First-principles data

* BaNi₂Zn₉ [I4₁/amd, #141], (211) surface plane, no spin: r2SCAN meta-GGA surface energy 1.10 J m⁻²
* Ca₃SiBr₂ [C2/m, #12]: r²SCAN+rVV10 G-modulus 18 GPa, Young's modulus E 45 GPa
* MgGa₂SnN₄ [Pmn2₁, #31]: G₀W₀@r²SCAN (with r²SCAN's spin-orbit coupling added) calculated E_g^dir (G0W0+SOC) 2.83 eV, calculated E_g,dir − E_g (G0W0+SOC) 0.00 eV
* Mn₅Co₃ [Im3̄m, #229]: r2SCAN meta-GGA bulk modulus 150 GPa
* CuAl₂AsSe₂ [I4̄m2, #119]: HSE06 hybrid DFT calculated bandgap energy 1.85 eV
* Ag2CuPS4 [I-4]: r2SCAN meta-GGA net spin moment 0.00 μB/atom
* Ca2BiO2(AsO4) [Cmc21]: HSE06 hybrid DFT calculated bandgap energy 4.53 eV
* LuTi₂N [Cmmm, #65]: r2SCAN meta-GGA average volume per atom 16.0 A^3/atom
* YMn₂Ge₂ [I4/mmm, #139]: r2SCAN meta-GGA r²SCAN-calculated μ_0M_s 0.00 T
* half-Heusler HfIrBi [F4̄3m, #216]: r²SCAN+rVV10 mass per unit volume 14.73 g/cm3, E_coh 6.31 eV per atom, Fermi-level density of states 0.00 per eV per atom
* TaSi [Immm, #71]: r2SCAN meta-GGA G-modulus 113 GPa, Young's modulus E 283 GPa
* Ag₆SbF₁₂ [R3̄, #148], (213̄1) surface plane: r2SCAN meta-GGA surface energy 0.24 J m⁻²
* CaAu [Cmcm, #63]: r2SCAN meta-GGA bulk modulus 53 GPa
* RhPt3 [I4/mmm]: r2SCAN meta-GGA net spin moment 0.51 μB/atom
* Ti₂O(PO₄)₂·2H₂O [P1̄, #2]: r²SCAN+rVV10 bulk modulus 41 GPa
* D022-TiGa3 [I4/mmm], (101) surface: r2SCAN meta-GGA surface energy 1.39 J m⁻²
* MnFeB₂ [P2₁/m, #11]: r2SCAN meta-GGA G-modulus 183 GPa, Young's modulus E 436 GPa
* Cu2BeI4 [I-42m], (100) surface: r²SCAN+rVV10 surface energy 0.28 J m⁻²
* TaFeSi2 [Pbam]: r2SCAN meta-GGA average volume per atom 12.9 A^3/atom
* ZrNi₄As₂ [P4₂/mnm, #136]: r2SCAN meta-GGA (remark: the magnetic order is undecided) net spin moment 0.08 μB/atom
* PoO₂ (polonium(IV) oxide) [Fm3̄m, #225]: r2SCAN meta-GGA ΔH_f -1.02 eV per atom [measured: formation enthalpy = -60 kcal/mol (298 K)]
* Ca₁₂Be₁₇O₂₉ [F4̄3m, #216]: HSE06 hybrid DFT calculated bandgap energy 5.05 eV
* Ba2SrY2Cu2PtO10 [C2/m]: r²SCAN+U+rVV10 average volume per atom 13.8 A^3/atom
* Cu₂HgGeTe₂Se₂ [C2, #5]: HSE06 hybrid DFT calculated minimum direct band gap 0.42 eV, calculated electronic band gap E_g with SOC included 0.30 eV
* MgNi3H6 [R-3m]: r2SCAN meta-GGA G-modulus 38 GPa, Young's modulus E 104 GPa
* Mg₆Fe₂₃ [Fm3̄m, #225]: r2SCAN meta-GGA maximum magnetic moment on an individual atom 2.88 μB, μ_0M 1.70 T, absolute DOS spin polarization at E_F 32 %, min(E_non-FM) − E_FM 41 meV per magnetic atom
* Ni2VGa [Fm-3m]: r2SCAN meta-GGA average volume per atom 11.8 A^3/atom [measured: volume = 12.23 Å³/atom (diffraction)]
* MnIr4 [I4/m]: r2SCAN meta-GGA G-modulus 181 GPa, Young's modulus E 451 GPa
* FeNi5P [P4/mmm]: r2SCAN meta-GGA ΔH_f -0.29 eV per atom
* zinc-blende beryllium selenide: AFQMC on cohesion (against r²SCAN+rVV10) cohesive energy correction ΔE_coh from AFQMC -0.15 eV per atom
* Ti₅CuSb₂ [I4/mcm, #140]: r2SCAN meta-GGA net spin moment 0.00 μB/atom
* Ba2SrZn2P4 [C2/m]: LAK average volume per atom 25.6 A^3/atom